Relaxed structures from a DFT study of interstitial Mo in GeSe2 (I-42d)

They can include metastable forms and reference structures, such as a clean host or a free molecule. Learned potentials proposed many of the starting structures, and made any amorphous part.

A periodic cell (Ge16MoSe32, charge +4), relaxed in r2SCAN+rVV10 with forces of up to 0.20 eV/Å left:
49
Lattice="-11.5864 0 0 0 -11.5864 0 -5.7932 -5.7932 9.6418" pbc="T T T"
Ge -5.728 -11.575 0.012
Ge -11.608 -0.151 0.089
Se -1.512 -6.944 1.013
Se -10.244 -10.134 1.184
Se -4.271 -10.11 1.163
Se -7.143 -7.131 1.192
Se -10.468 -4.415 1.242
Mo -1.085 -4.369 1.235
Se -4.201 -4.319 1.181
Se -7.137 -1.515 1.184
Se -1.488 -1.736 1.412
Ge -5.726 -8.666 2.341
Ge -11.62 -8.551 2.298
Ge -5.695 -2.899 2.41
Se -9.724 -13.051 3.39
Se -7.282 -10.054 3.475
Se -13.079 -9.993 3.462
Se -10.179 -7.097 3.473
Ge -12.007 -13.57 3.619
Se -4.333 -7.189 3.578
Se -7.076 -4.395 3.646
Se -4.3 -13.091 3.711
Se -12.813 -4.295 3.815
Ge -8.7 -8.573 4.648
Ge -2.911 -8.617 4.783
Ge -8.526 -2.975 4.839
Ge -3.104 -3.105 4.941
Se -10.235 -9.974 5.828
Se -4.281 -10.201 5.926
Se -13.029 -13.228 6.012
Se -7.212 -12.796 6.038
Se -7.238 -7.248 5.953
Se -13.067 -7.238 6.055
Se -10.043 -4.259 6.08
Se -4.47 -4.494 6.201
Ge -8.88 -11.351 7.109
Ge -14.326 -11.445 7.176
Ge -8.682 -5.861 7.213
Ge -14.513 -5.897 7.372
Se -10.103 -12.947 8.312
Se -7.018 -10.186 8.29
Ge -6.214 -12.501 8.432
Se -12.877 -10.03 8.375
Se -10.156 -7.26 8.39
Se -13.079 -15.989 8.516
Se -7.263 -16.092 8.554
Se -15.494 -12.99 8.592
Se -15.943 -7.391 8.573
Ge -11.494 -11.539 9.608

A periodic cell (Ge16MoSe32, charge +2, net moment 2 μB), relaxed in r2SCAN+rVV10:
49
Lattice="-11.5864 0 0 0 -11.5864 0 -5.7932 -5.7932 9.6418" pbc="T T T"
Ge -5.942 -11.379 0.14
Ge -11.415 -6.013 0.163
Se -4.141 -4.223 0.955
Se -1.657 -1.562 0.968
Se -10.144 -4.298 1.155
Se -7.227 -1.47 1.173
Se -10.19 -10.168 1.286
Se -7.2 -7.206 1.26
Se -4.373 -10.128 1.361
Se -1.399 -7.25 1.389
Ge -11.717 -2.967 2.313
Ge -5.649 -2.815 2.307
Ge -5.821 -8.647 2.527
Ge -11.556 -8.728 2.579
Se -10.224 -13.036 3.397
Se -7.142 -4.342 3.371
Se -4.29 -12.998 3.62
Se -13.108 -4.385 3.584
Se -7.265 -10.128 3.698
Se -12.989 -10.161 3.778
Se -10.128 -7.24 3.77
Se -4.385 -7.243 3.757
Ge -8.666 -2.892 4.496
Ge -14.477 -14.485 4.831
Ge -14.5 -8.709 4.914
Ge -8.67 -8.687 4.96
Se -7.276 -13.022 5.725
Se -10.07 -4.32 5.741
Se -13.006 -13.059 6.017
Se -4.374 -4.31 6.013
Se -4.34 -10.2 6.081
Se -13.087 -7.225 6.096
Se -9.979 -9.902 6.658
Se -7.363 -7.483 6.667
Ge -8.694 -11.876 7.21
Ge -8.674 -5.517 7.204
Ge -14.471 -11.668 7.253
Ge -14.514 -5.716 7.252
Se -6.944 -10.548 8.215
Se -10.428 -6.865 8.187
Se -13.103 -15.799 8.454
Se -7.26 -15.748 8.483
Se -15.831 -13.188 8.496
Se -10.117 -13.204 8.508
Se -13.042 -10.212 8.454
Se -15.927 -7.145 8.499
Mo -8.677 -8.697 8.689
Ge -5.863 -17.309 9.638
Ge -11.535 -11.627 9.623

A periodic cell (Ge16MoSe32), relaxed in r2SCAN+rVV10 with forces of up to 0.16 eV/Å left:
49
Lattice="-11.5864 0 0 0 -11.5864 0 -5.7932 -5.7932 9.6418" pbc="T T T"
Ge -0.141 -11.452 0.026
Ge -5.841 -11.405 0.12
Ge -11.517 -5.994 0.098
Se -4.027 -4.291 0.882
Se -1.763 -1.542 0.921
Se -10.22 -4.3 1.125
Se -7.157 -1.501 1.141
Se -10.222 -10.099 1.304
Se -7.145 -7.243 1.25
Se -4.324 -10.146 1.427
Se -1.443 -7.235 1.419
Ge -5.625 -2.947 2.244
Ge -11.75 -2.888 2.257
Ge -11.567 -8.662 2.615
Ge -5.79 -8.667 2.553
Se -10.193 -13.006 3.341
Se -7.222 -4.423 3.295
Se -4.343 -13.07 3.617
Se -13.091 -4.356 3.564
Se -7.279 -10.11 3.704
Se -12.965 -10.122 3.841
Se -10.119 -7.197 3.802
Se -4.402 -7.242 3.826
Ge -8.653 -2.896 4.427
Ge -2.902 -2.914 4.816
Ge -14.497 -8.694 4.981
Ge -8.666 -8.665 5.024
Se -7.219 -13.065 5.618
Se -10.098 -4.199 5.736
Se -13.031 -13.067 5.999
Se -4.354 -4.335 6.029
Se -4.343 -10.204 6.124
Se -13.077 -7.232 6.183
Se -9.96 -9.888 6.717
Se -7.354 -7.493 6.744
Ge -8.655 -11.942 7.161
Ge -8.697 -5.469 7.177
Ge -14.471 -11.688 7.287
Ge -14.503 -5.7 7.325
Se -6.976 -10.464 8.177
Se -10.382 -6.923 8.174
Se -10.225 -13.303 8.349
Se -7.241 -15.671 8.439
Se -13.028 -10.248 8.482
Se -13.12 -15.783 8.558
Se -15.795 -13.202 8.567
Se -15.954 -7.095 8.561
Mo -8.662 -8.7 8.668
Ge -11.461 -11.685 9.581

A periodic cell (Ge16MoSe32, charge -2), relaxed in r2SCAN+rVV10 with forces of up to 0.12 eV/Å left:
49
Lattice="-11.5864 0 0 0 -11.5864 0 -5.7932 -5.7932 9.6418" pbc="T T T"
Ge -0.307 -0.058 0.001
Ge -5.628 -5.706 0.119
Ge -11.572 -5.615 0.62
Mo -1.674 -3.537 0.8
Se -10.307 -10.252 1.139
Se -4.332 -10.124 1.142
Se -7.173 -7.239 1.167
Se -7.142 -1.401 1.193
Se -1.46 -7.428 1.309
Se -1.977 -1.157 1.323
Se -3.864 -4.422 1.449
Se -9.608 -4.914 1.823
Ge -10.988 -3.02 1.838
Ge -5.57 -2.805 2.339
Ge -5.825 -8.742 2.371
Ge -11.727 -8.936 2.474
Se -10.031 -13.004 3.349
Se -7.309 -10.204 3.511
Se -12.879 -4.209 3.484
Se -4.252 -12.972 3.739
Se -10.345 -7.469 3.692
Se -4.41 -7.352 3.66
Se -6.988 -4.188 3.676
Se -13.184 -10.316 3.751
Ge -8.635 -14.372 4.692
Ge -8.764 -8.811 4.772
Ge -14.401 -2.947 4.81
Ge -2.939 -8.755 4.893
Se -7.355 -7.181 5.782
Se -10.156 -4.262 5.803
Se -10.242 -10.269 5.894
Se -7.282 -12.962 6.029
Se -4.357 -10.155 6.144
Se -13.143 -7.22 6.05
Se -4.345 -4.319 6.076
Se -13.098 -13.119 6.236
Ge -8.769 -5.731 7.038
Ge -8.732 -11.494 7.249
Ge -14.636 -5.868 7.327
Ge -14.552 -11.633 7.416
Se -7.225 -9.814 8.092
Se -7.264 -15.921 8.199
Se -10.257 -7.165 8.199
Se -13.151 -15.956 8.453
Se -10.051 -13.001 8.506
Se -12.98 -10.176 8.479
Se -16.21 -12.833 8.585
Se -16.116 -7.345 8.589
Ge -11.589 -5.749 9.563

A periodic cell (Ge16MoSe32, charge -2, net moment 2 μB), relaxed in r2SCAN+rVV10 with forces of up to 0.14 eV/Å left:
49
Lattice="-11.5864 0 0 0 -11.5864 0 -5.7932 -5.7932 9.6418" pbc="T T T"
Ge -5.746 -5.715 0.137
Ge -11.544 -5.616 0.565
Mo -1.627 -3.602 0.908
Se -10.306 -10.279 1.137
Se -7.258 -7.336 1.137
Se -4.32 -10.157 1.177
Se -7.076 -1.485 1.17
Se -1.44 -7.423 1.297
Se -1.915 -1.124 1.254
Se -4.023 -4.306 1.41
Se -9.573 -4.953 1.823
Ge -10.964 -3.084 1.928
Ge -5.837 -8.751 2.36
Ge -11.744 -8.959 2.462
Ge -5.536 -2.741 2.455
Se -10.015 -13.013 3.357
Se -7.276 -10.22 3.542
Se -12.899 -4.188 3.508
Se -4.402 -7.335 3.609
Se -13.201 -10.333 3.747
Se -10.34 -7.506 3.672
Se -6.961 -4.186 3.69
Se -4.223 -12.926 3.813
Ge -8.613 -14.356 4.713
Ge -8.761 -8.833 4.779
Ge -2.959 -8.754 4.866
Ge -14.392 -2.946 4.872
Se -7.36 -7.133 5.712
Se -10.138 -4.256 5.791
Se -10.232 -10.321 5.869
Se -13.129 -7.231 6.014
Se -7.268 -12.965 6.071
Se -4.396 -10.119 6.139
Se -4.355 -4.317 6.122
Se -13.088 -13.092 6.252
Ge -8.755 -5.729 7.024
Ge -8.718 -11.481 7.282
Ge -14.604 -5.878 7.294
Ge -14.574 -11.603 7.38
Se -7.394 -9.705 8.047
Se -7.252 -15.914 8.184
Se -10.227 -7.179 8.19
Se -13.033 -10.156 8.448
Se -13.149 -15.994 8.482
Se -16.199 -12.838 8.545
Se -16.096 -7.32 8.528
Se -10.051 -12.952 8.566
Ge -11.547 -5.768 9.562
Ge -6.079 -5.845 9.599

A periodic cell (Ge16MoSe32, charge -4), relaxed in r2SCAN+rVV10 with forces of up to 0.13 eV/Å left:
49
Lattice="-11.5864 0 0 0 -11.5864 0 -5.7932 -5.7932 9.6418" pbc="T T T"
Ge -5.959 -5.873 0.351
Ge -11.499 -5.537 0.644
Mo -1.387 -3.342 0.725
Se -3.434 -4.449 0.978
Se -10.211 -10.196 1.108
Se -7.187 -1.438 1.116
Se -4.482 -10.171 1.228
Se -7.598 -7.599 1.176
Se -1.399 -7.358 1.344
Se -1.807 -0.97 1.301
Se -9.576 -4.967 1.987
Ge -5.473 -3.032 2.006
Ge -10.895 -3.031 2.184
Ge -6.063 -8.817 2.405
Ge -11.679 -8.921 2.469
Se -4.291 -13.009 3.455
Se -4.52 -7.337 3.515
Se -12.799 -4.15 3.539
Se -9.919 -12.971 3.556
Se -6.92 -4.159 3.639
Se -13.202 -10.284 3.676
Se -7.297 -10.332 3.765
Se -10.283 -7.568 3.789
Ge -2.861 -2.83 4.668
Ge -8.447 -14.337 4.844
Ge -3.022 -8.716 4.756
Ge -8.828 -8.971 4.986
Se -7.384 -7.202 5.784
Se -10.05 -4.262 5.834
Se -4.433 -10.227 5.887
Se -13.172 -7.244 5.933
Se -4.316 -4.326 5.883
Se -13.182 -13.087 6.159
Se -10.242 -10.326 6.231
Se -7.35 -12.942 6.316
Ge -8.719 -5.729 7.096
Ge -14.542 -5.756 7.184
Ge -14.629 -11.551 7.316
Ge -8.88 -11.622 7.882
Se -6.917 -9.431 8.136
Se -7.194 -15.871 8.185
Se -10.212 -7.174 8.239
Se -13.005 -15.896 8.255
Se -10.678 -13.187 8.385
Se -16.011 -7.219 8.397
Se -13.21 -10.194 8.521
Se -16.245 -12.756 8.557
Ge -11.645 -5.775 9.535
Ge -5.958 -5.779 9.565

A periodic cell (Ge16MoSe32, charge -3, net moment 1 μB), relaxed in r2SCAN+rVV10 with forces of up to 0.14 eV/Å left:
49
Lattice="-11.5864 0 0 0 -11.5864 0 -5.7932 -5.7932 9.6418" pbc="T T T"
Ge -5.856 -5.979 0.244
Ge -11.594 -5.569 0.58
Mo -1.506 -3.361 0.769
Se -3.899 -4.079 1.036
Se -10.232 -10.17 1.147
Se -7.541 -7.618 1.137
Se -7.077 -1.492 1.055
Se -4.407 -10.191 1.251
Se -1.452 -7.381 1.358
Se -1.814 -0.984 1.369
Se -9.634 -4.951 1.842
Ge -11.008 -3.09 2.165
Ge -5.467 -2.764 2.264
Ge -5.998 -8.813 2.396
Ge -11.674 -8.878 2.516
Se -6.891 -4.263 3.421
Se -9.961 -13.02 3.461
Se -4.465 -7.318 3.501
Se -12.987 -4.213 3.492
Se -4.312 -12.909 3.722
Se -7.247 -10.326 3.733
Se -13.156 -10.258 3.769
Se -10.239 -7.525 3.8
Ge -8.444 -2.83 4.671
Ge -14.459 -14.464 4.797
Ge -3.02 -8.703 4.805
Ge -8.755 -8.947 4.951
Se -10 -4.314 5.71
Se -7.295 -7.189 5.756
Se -4.44 -10.126 6.032
Se -13.186 -7.221 5.998
Se -7.249 -13.056 6.104
Se -4.369 -4.276 6.054
Se -13.182 -13.065 6.188
Se -10.125 -10.342 6.211
Ge -8.674 -5.74 7.044
Ge -14.591 -5.79 7.266
Ge -14.641 -11.553 7.366
Ge -8.696 -11.764 7.688
Se -7.231 -15.872 8.23
Se -7.069 -9.399 8.168
Se -10.193 -7.166 8.171
Se -13.051 -15.911 8.326
Se -10.517 -13.262 8.302
Se -16.308 -12.773 8.515
Se -13.091 -10.253 8.486
Se -16.058 -7.25 8.493
Ge -11.549 -5.739 9.499
Ge -5.987 -17.348 9.632

A periodic cell (Ge16MoSe32, charge -3, net moment 3 μB), relaxed in r2SCAN+rVV10 with forces of up to 0.13 eV/Å left:
49
Lattice="-11.5864 0 0 0 -11.5864 0 -5.7932 -5.7932 9.6418" pbc="T T T"
Ge -11.674 -5.636 0.563
Mo -1.692 -3.569 0.92
Se -10.29 -10.371 0.998
Se -7.086 -1.389 1.009
Se -4.217 -4.398 1.192
Se -4.262 -10.164 1.273
Se -1.419 -7.552 1.295
Se -7.224 -7.218 1.334
Se -1.883 -1.066 1.393
Se -9.718 -4.97 1.823
Ge -11.137 -3.146 2.149
Ge -5.646 -2.753 2.311
Ge -11.654 -9.061 2.44
Ge -5.777 -8.748 2.411
Se -10.106 -13.026 3.44
Se -13.091 -4.265 3.538
Se -7.044 -4.189 3.532
Se -7.191 -10.241 3.599
Se -10.212 -7.621 3.607
Se -4.314 -12.944 3.666
Se -4.351 -7.322 3.654
Se -13.105 -10.324 3.824
Ge -8.578 -14.325 4.728
Ge -8.692 -8.894 4.864
Ge -14.421 -8.67 4.907
Ge -2.975 -2.931 4.867
Se -7.344 -7.048 5.571
Se -10.095 -4.266 5.753
Se -4.335 -10.131 6.021
Se -7.255 -13.022 6.121
Se -13.121 -7.159 6.116
Se -13.192 -13.075 6.163
Se -10.005 -10.313 6.154
Se -4.367 -4.314 6.152
Ge -8.73 -5.747 6.993
Ge -14.636 -11.603 7.369
Ge -14.578 -5.768 7.561
Ge -8.49 -11.53 7.702
Se -7.303 -15.91 8.205
Se -6.895 -9.179 8.184
Se -10.166 -7.167 8.223
Se -12.804 -15.729 8.283
Se -10.325 -13.192 8.302
Se -16.432 -7.466 8.292
Se -16.287 -12.821 8.522
Se -13.075 -10.202 8.494
Ge -11.477 -17.222 9.492
Ge -6.141 -5.922 9.539
Ge -11.581 -11.721 9.584

A periodic cell (Ge16MoSe32, charge -1, net moment 1 μB), relaxed in r2SCAN+rVV10 with forces of up to 0.13 eV/Å left:
49
Lattice="-11.5864 0 0 0 -11.5864 0 -5.7932 -5.7932 9.6418" pbc="T T T"
Ge -11.533 -6.003 0.043
Ge -5.854 -11.444 0.088
Ge -11.634 -11.357 0.468
Se -4.121 -4.329 0.905
Se -1.949 -1.778 0.962
Se -10.263 -4.332 1.114
Se -9.869 -9.676 1.232
Se -7.221 -7.305 1.197
Se -7.188 -1.497 1.15
Se -4.373 -10.157 1.405
Se -1.378 -7.237 1.427
Ge -11.882 -2.988 2.232
Ge -5.668 -2.948 2.265
Ge -5.804 -8.643 2.536
Ge -11.38 -8.582 2.598
Se -10.293 -13.066 3.271
Se -7.263 -4.441 3.276
Se -4.38 -13.104 3.66
Se -12.877 -10.086 3.711
Se -4.348 -7.206 3.72
Se -13.066 -4.458 3.694
Se -7.21 -10.062 3.811
Se -10.124 -7.091 3.964
Ge -8.727 -2.917 4.394
Ge -2.922 -2.974 4.828
Ge -14.434 -8.682 4.865
Ge -8.649 -8.608 5.051
Se -7.271 -13.062 5.522
Se -10.056 -4.215 5.83
Se -13.068 -13.055 5.958
Se -4.31 -10.157 6.006
Se -13.084 -7.236 6.131
Se -4.355 -4.352 6.098
Se -9.996 -9.94 6.589
Se -7.336 -7.486 6.767
Ge -8.685 -11.973 7.109
Ge -14.483 -11.632 7.223
Ge -8.597 -5.405 7.304
Ge -14.556 -5.792 7.38
Se -7 -10.506 8.107
Se -10.355 -6.916 8.151
Se -10.208 -13.308 8.4
Se -13.013 -10.237 8.45
Se -13.079 -15.828 8.465
Se -7.158 -15.646 8.533
Se -15.8 -13.164 8.467
Mo -8.73 -8.781 8.621
Se -15.989 -7.041 8.706
Ge -11.518 -11.718 9.582

A periodic cell (Ge16MoSe32, charge +1, net moment 1 μB), relaxed in r2SCAN+rVV10 with forces of up to 0.11 eV/Å left:
49
Lattice="-11.5864 0 0 0 -11.5864 0 -5.7932 -5.7932 9.6418" pbc="T T T"
Ge -0.111 -11.503 0.048
Ge -5.878 -11.361 0.141
Ge -11.467 -5.98 0.133
Se -4.111 -4.26 0.892
Se -1.747 -1.543 0.955
Se -10.2 -4.266 1.13
Se -7.157 -7.23 1.243
Se -7.186 -1.457 1.166
Se -10.221 -10.138 1.325
Se -4.33 -10.136 1.421
Se -1.426 -7.233 1.385
Ge -5.639 -2.884 2.245
Ge -11.751 -2.903 2.298
Ge -5.792 -8.649 2.547
Ge -11.578 -8.681 2.603
Se -7.167 -4.41 3.264
Se -10.196 -13.045 3.418
Se -4.312 -13.067 3.599
Se -13.087 -4.387 3.585
Se -7.276 -10.103 3.698
Se -12.993 -10.127 3.816
Se -10.135 -7.2 3.775
Se -4.402 -7.223 3.808
Ge -8.613 -2.925 4.449
Ge -2.897 -2.934 4.823
Ge -14.516 -8.691 4.96
Ge -8.672 -8.653 4.984
Se -7.202 -13.077 5.649
Se -10.03 -4.303 5.736
Se -13.041 -13.056 5.99
Se -4.366 -4.327 6.043
Se -4.361 -10.202 6.103
Se -13.092 -7.242 6.168
Se -9.935 -9.856 6.714
Se -7.327 -7.461 6.68
Ge -8.668 -11.935 7.14
Ge -8.666 -5.515 7.22
Ge -14.487 -11.677 7.265
Ge -14.506 -5.707 7.315
Se -6.997 -10.506 8.222
Se -10.427 -6.867 8.173
Se -10.202 -13.287 8.361
Se -13.119 -15.771 8.522
Se -7.253 -15.729 8.485
Se -15.829 -13.186 8.535
Se -13.04 -10.241 8.465
Se -15.938 -7.12 8.553
Mo -8.634 -8.685 8.663
Ge -11.493 -11.685 9.559

A periodic cell (Ge16MoSe32, charge +3, net moment 3 μB), relaxed in r2SCAN+rVV10 with forces of up to 0.11 eV/Å left:
49
Lattice="-11.5864 0 0 0 -11.5864 0 -5.7932 -5.7932 9.6418" pbc="T T T"
Ge -5.975 -11.358 0.149
Ge -11.393 -6.033 0.173
Se -4.186 -4.262 0.974
Se -1.607 -1.526 0.991
Se -10.124 -4.307 1.137
Se -7.252 -1.473 1.142
Se -10.215 -10.215 1.32
Se -7.168 -7.171 1.286
Se -4.396 -10.142 1.388
Se -1.389 -7.251 1.408
Ge -11.683 -2.986 2.318
Ge -5.685 -2.803 2.302
Ge -11.569 -8.742 2.601
Ge -5.805 -8.63 2.558
Se -10.223 -13.031 3.403
Se -7.146 -4.352 3.365
Se -4.302 -12.995 3.594
Se -13.111 -4.391 3.56
Se -12.984 -10.168 3.816
Se -7.261 -10.109 3.751
Se -10.123 -7.246 3.793
Se -4.366 -7.237 3.784
Ge -8.659 -2.89 4.481
Ge -2.897 -2.9 4.803
Ge -14.494 -8.71 4.945
Ge -8.676 -8.677 4.969
Se -7.26 -13.024 5.713
Se -10.081 -4.302 5.725
Se -13.015 -13.067 5.996
Se -4.373 -4.306 5.998
Se -4.335 -10.204 6.108
Se -13.089 -7.222 6.133
Se -9.999 -9.931 6.613
Se -7.344 -7.448 6.615
Ge -8.684 -11.907 7.193
Ge -8.678 -5.48 7.181
Ge -14.469 -11.69 7.254
Ge -14.517 -5.695 7.255
Se -6.965 -10.571 8.233
Se -10.405 -6.824 8.199
Se -13.019 -10.227 8.442
Se -13.11 -15.769 8.455
Se -7.276 -15.719 8.485
Se -15.829 -13.212 8.497
Se -10.097 -13.243 8.502
Se -15.957 -7.134 8.478
Mo -8.684 -8.692 8.663
Ge -5.865 -17.275 9.596
Ge -11.53 -11.672 9.568

A periodic cell (Ge16MoSe32, charge -2), relaxed in r2SCAN+rVV10 with forces of up to 0.16 eV/Å left:
49
Lattice="-11.5864 0 0 0 -11.5864 0 -5.7932 -5.7932 9.6418" pbc="T T T"
Ge -11.433 -11.375 0.145
Ge -11.663 -5.746 0.176
Se -4.347 -10.34 0.781
Se -7.317 -7.291 0.863
Se -4.406 -4.408 1.325
Se -10.136 -4.325 1.311
Se -7.339 -1.463 1.297
Se -1.372 -1.241 1.329
Se -9.888 -10.162 1.428
Se -1.482 -7.088 1.416
Ge -5.821 -8.816 1.975
Ge -5.861 -2.907 2.438
Ge -11.65 -8.84 2.548
Ge -11.566 -2.802 2.475
Se -4.525 -7.363 3.248
Se -7.16 -10.103 3.392
Se -4.376 -13.043 3.597
Se -13.039 -4.254 3.63
Se -7.264 -4.341 3.681
Se -10.086 -13.052 3.755
Se -10.453 -7.501 4.299
Se -12.792 -10.169 4.458
Ge -3.248 -8.813 4.678
Ge -2.95 -14.466 4.854
Ge -8.331 -8.596 4.896
Ge -8.703 -14.553 4.988
Se -13.403 -7.084 5.647
Se -9.78 -10.404 5.743
Se -4.482 -4.283 5.989
Se -7.138 -13.125 6.109
Se -4.632 -10.133 6.111
Se -13.204 -13.062 6.201
Mo -11.69 -8.844 6.21
Se -7.044 -7.124 6.151
Se -10.007 -4.413 6.243
Ge -14.691 -5.797 7.218
Ge -8.524 -11.631 7.343
Ge -14.671 -11.506 7.298
Ge -8.541 -5.792 7.752
Se -12.998 -9.901 8.203
Se -10.461 -7.779 8.235
Se -13.017 -16.1 8.283
Se -10.172 -12.956 8.403
Se -6.786 -15.636 8.47
Se -16.09 -12.991 8.523
Se -7.272 -10.072 8.565
Se -15.95 -7.215 8.6
Ge -11.684 -6.123 9.422
Ge -11.627 -11.467 9.543

A periodic cell (Ge16MoSe32, charge -2), relaxed in r2SCAN+rVV10 with forces of up to 0.13 eV/Å left:
49
Lattice="-11.5864 0 0 0 -11.5864 0 -5.7932 -5.7932 9.6418" pbc="T T T"
Ge -5.78 -5.823 0.088
Ge -0.109 -0.116 0.122
Se -1.304 -7.277 0.857
Se -7.293 -1.266 0.95
Se -4.289 -4.152 1.149
Se -10.184 -10.202 1.16
Se -7.149 -7.333 1.218
Se -10.184 -4.437 1.211
Se -4.363 -10.159 1.391
Se -1.525 -1.488 1.438
Ge -5.816 -2.591 2.211
Ge -11.526 -8.596 2.277
Ge -11.699 -3.076 2.546
Ge -5.789 -8.716 2.818
Se -3.878 -6.713 3.237
Se -7.621 -10.313 3.407
Se -9.989 -13.227 3.49
Se -13.042 -9.884 3.518
Se -6.929 -4.332 3.466
Se -10.138 -7.219 3.593
Se -4.214 -13.387 3.69
Mo -4.043 -4.342 3.941
Se -13.015 -4.483 4.05
Ge -8.761 -8.8 4.747
Ge -14.377 -8.312 4.716
Ge -8.514 -2.992 4.766
Se -12.827 -12.537 5.622
Ge -14.164 -14.69 5.829
Se -7.195 -7.3 5.816
Se -4.223 -9.87 5.864
Se -7.197 -13.059 6.022
Se -10.219 -10.154 6.045
Se -9.994 -4.4 5.954
Se -4.774 -4.949 6.199
Se -12.986 -7.196 6.255
Ge -14.266 -11.35 7.011
Ge -8.71 -11.606 7.165
Ge -8.624 -5.935 7.155
Ge -14.612 -5.928 7.446
Se -15.742 -12.925 8.091
Se -7.162 -10.147 8.241
Se -13.067 -15.861 8.294
Se -10.159 -7.234 8.36
Se -7.359 -16.078 8.523
Se -10.09 -13.012 8.488
Se -12.968 -10.071 8.573
Se -15.96 -7.408 8.785
Ge -5.645 -11.581 9.388
Ge -11.502 -17.18 9.589

A periodic cell (Ge16MoSe32, charge -3, net moment 1 μB), relaxed in r2SCAN+rVV10 with forces of up to 0.11 eV/Å left:
49
Lattice="-11.5864 0 0 0 -11.5864 0 -5.7932 -5.7932 9.6418" pbc="T T T"
Se -4.504 -4.32 0.951
Se -1.424 -1.294 0.984
Se -4.582 -10.527 1.148
Se -7.31 -7.425 1.061
Se -9.955 -10.161 1.248
Se -10.114 -4.223 1.179
Se -1.191 -7.149 1.278
Se -7.505 -1.463 1.439
Ge -5.923 -8.901 2.319
Ge -11.74 -2.875 2.283
Ge -11.37 -8.663 2.398
Ge -5.862 -2.938 2.385
Se -13.044 -10.086 3.347
Se -4.432 -7.365 3.346
Se -13.32 -4.2 3.346
Se -10.04 -7.083 3.545
Se -10.312 -13.064 3.576
Se -4.545 -13.134 3.728
Se -7.326 -4.313 3.671
Se -7.331 -10.034 3.814
Ge -2.927 -8.703 4.604
Ge -8.837 -14.455 4.857
Ge -14.368 -14.301 5.037
Ge -8.657 -8.369 4.991
Se -10.276 -9.975 5.699
Se -4.323 -4.556 5.653
Se -4.254 -10.275 5.775
Se -13.07 -7.29 5.786
Se -7.596 -12.811 6.037
Se -10.17 -4.356 6.026
Se -7.271 -7.062 6.274
Se -12.31 -12.265 6.714
Ge -14.552 -5.863 7.006
Ge -14.374 -11.293 7.357
Ge -8.725 -5.548 7.705
Ge -8.984 -11.746 7.766
Mo -11.157 -10.155 8.024
Se -6.766 -15.581 8.206
Se -15.859 -12.972 8.228
Se -10.586 -7.631 8.215
Se -13.043 -16.132 8.287
Se -7.187 -10.255 8.434
Se -15.91 -7.202 8.408
Se -13.454 -9.658 8.774
Se -9.577 -13.677 9.089
Ge -11.442 -12.294 9.302
Ge -17.285 -17.178 9.522
Ge -17.217 -11.561 9.592
Ge -11.863 -6.17 9.579

A periodic cell (Ge16MoSe32, charge -3, net moment 1 μB), relaxed in r2SCAN+rVV10 with forces of up to 0.10 eV/Å left:
49
Lattice="-11.5864 0 0 0 -11.5864 0 -5.7932 -5.7932 9.6418" pbc="T T T"
Ge -5.845 -11.418 0.044
Ge -11.626 -11.443 0.174
Ge -11.672 -5.655 0.896
Se -4.611 -4.402 0.88
Se -9.175 -3.82 0.983
Se -7.316 -1.347 1.071
Se -1.654 -7.459 1.233
Se -4.447 -9.943 1.274
Se -7.488 -7.146 1.339
Se -10.238 -9.97 1.391
Se -1.137 -1.398 1.552
Ge -10.886 -2.759 2.301
Ge -5.874 -2.837 2.255
Ge -5.957 -8.56 2.481
Ge -11.799 -8.695 2.655
Se -12.154 -4.592 3.01
Se -4.377 -13.13 3.468
Se -7.323 -10.064 3.694
Se -4.464 -7.147 3.666
Se -7.113 -4.257 3.716
Se -10.275 -7.243 3.831
Se -9.873 -12.89 3.851
Se -13.237 -10.138 3.904
Ge -3.259 -3.725 4.245
Ge -8.441 -14.35 5.042
Ge -8.814 -8.729 5.001
Ge -3.113 -8.582 5.028
Se -13.022 -14.247 5.49
Se -13.271 -6.957 6.037
Ge -14.432 -12.354 6.066
Se -7.287 -7.246 6.095
Se -9.989 -4.289 6.069
Se -10.142 -10.212 6.189
Se -4.713 -9.79 6.328
Se -4.71 -4.224 6.27
Se -7.238 -12.982 6.482
Ge -8.682 -5.786 7.325
Ge -14.714 -5.53 7.317
Ge -8.802 -11.578 7.835
Se -13.39 -10.565 7.848
Se -10.703 -13.208 8.153
Se -15.775 -13.048 8.163
Se -10.24 -7.131 8.478
Se -13.168 -15.781 8.576
Mo -15.863 -10.714 8.634
Se -16.022 -7.051 8.56
Se -7.433 -15.904 8.692
Se -6.681 -9.933 8.846
Ge -11.93 -11.705 9.434

A periodic cell (Ge16MoSe32, charge -3, net moment 3 μB), relaxed in r2SCAN+rVV10 with forces of up to 0.12 eV/Å left:
49
Lattice="-11.5864 0 0 0 -11.5864 0 -5.7932 -5.7932 9.6418" pbc="T T T"
Se -4.513 -4.31 1.034
Se -7.293 -7.425 1.061
Se -1.465 -1.342 1.057
Se -4.556 -10.51 1.202
Se -10 -10.174 1.171
Se -1.139 -7.125 1.19
Se -10.086 -4.168 1.194
Se -7.499 -1.463 1.448
Ge -5.914 -8.886 2.338
Ge -11.371 -8.647 2.347
Ge -11.758 -2.924 2.331
Ge -5.868 -2.93 2.425
Se -13.099 -10.026 3.26
Se -4.452 -7.32 3.367
Se -9.931 -7.112 3.412
Se -13.301 -4.254 3.429
Se -10.348 -13.084 3.614
Se -7.351 -4.316 3.692
Se -4.543 -13.136 3.764
Se -7.31 -10.087 3.803
Ge -2.911 -8.646 4.592
Ge -8.843 -14.46 4.867
Ge -8.711 -8.484 4.935
Ge -14.366 -14.304 5.078
Se -10.494 -9.832 5.627
Se -4.217 -10.249 5.735
Se -13.058 -7.258 5.819
Se -4.363 -4.511 5.756
Se -7.578 -12.841 6.03
Se -10.218 -4.383 6.025
Se -7.262 -7.141 6.185
Se -12.285 -12.237 6.686
Ge -14.565 -5.856 7.04
Ge -14.306 -11.222 7.313
Ge -8.725 -5.678 7.455
Ge -8.972 -11.763 7.737
Mo -11.082 -10.185 8.069
Se -15.768 -12.899 8.219
Se -13.086 -16.103 8.336
Se -6.956 -15.741 8.299
Se -10.509 -7.506 8.276
Se -7.166 -10.261 8.403
Se -15.904 -7.256 8.413
Se -13.454 -9.63 8.767
Se -9.549 -13.68 9.1
Ge -11.397 -12.286 9.349
Ge -17.317 -17.301 9.551
Ge -17.149 -11.502 9.56
Ge -11.861 -6.101 9.629
